When Cu5Lu in F-43m is calculated with DFT-r2SCAN, the compression modulus is 129 GPa.
When Ba2ClP7 in P2_1/m is calculated with r2SCAN+rVV10, the compression modulus is 34 GPa.
When NiScSi in Pnma is calculated with DFT-r2SCAN, the compression modulus is 143 GPa.
When AgIn3Pt2Y3 in P-62m is calculated with DFT-r2SCAN, the compression modulus is 98 GPa.
We ran DFT-r2SCAN on AuLuSi in P-6m2 and found that its compression modulus is 117 GPa.
When AlO3Sm perovskite (without spin polarization) is calculated with DFT-PBE, the compression modulus is 179 GPa. Experiment gives AlO3Sm (perovskite, Pnma) a bulk modulus of 198 GPa (isotropic aggregate).
When hP12-WB2 in P63/mmc is calculated with DFT-PBE, the compression modulus is 322 GPa. In the lab, WB2 (P63/mmc) shows a bulk modulus of 349 GPa (powder, ultrasonic).
We ran r2SCAN+U on MnVO2F4 in P1 and found that its compression modulus is 32 GPa.